Compound & Space group & Case & Theory & Theoretical Eg [eV] & expt. \\
\hline
ordered Sc0.5Al0.5N & P4/mmm, no. 123 & - & rSCAN & 1.11 & - \\
ordered GaP0.375As0.625 & Amm2, no. 38 & - & HSE06@PBE & 1.72 & - \\
GeNiSi & F-43m, no. 216 & +2% biaxial strain in the (001) plane, other dimensions held & PBEsol & 0.00 & - \\
Cd6SSe2Te3 & C2, no. 5 & - & optB86b-vdW & 0.00 & - \\
Cd3S2Se & Cm & - & PBE0@PBE & 2.42 & - \\
ordered AlP0.5As0.5 & Ima2, no. 46 & - & HSE06@PBE & 1.93 & - \\
HgSO4 & F-43m & - & PBE+D3(BJ) & 1.52 & HgSO4 (Pmn21): band gap 4.13 eV (298 K, UV-Vis-NIR transmittance) \\
TiSi & Cmmm, no. 65 & -1% biaxial strain in the (010) plane & optB86b-vdW & 0.00 & unstrained TiSi (Pnma): band gap 0 eV (metallic, no gap) \\
NbVN2 & Pmm2, no. 25 & +1.6% biaxial strain in the (001) plane & r2SCAN & 0.00 & - \\
SnGe2Se2Te & Immm, no. 71 & - & PBEsol & 0.00 & - \\
wurtzite GaN & - & on the lattice of AlN & PBE & 2.39 & unstrained GaN (wurtzite, P63mc): band gap 3.5 eV (300 K) \\
Ta2O5 & Pmmn, no. 59 & -0.5% biaxial strain in the (001) plane & PBE & 2.38 & unstrained Ta2O5 (phase not stated): band gap 4.0 eV (approximate) \\
orthorhombic YCrO3 & - & spins alternating (001) planes & HSE06 & 4.17 & - \\
ordered W0.75Mo0.25Se2 & Pmm2, no. 25 & - & r2SCAN+rVV10 & 0.91 & - \\
ordered Mg0.75Zn0.25O & Cmmm, no. 65 & - & LAK & 4.18 & - \\
O3-NaCoO2 & R-3m & +1.6% uniaxial strain along [1-100] & HSE06 & 3.98 & - \\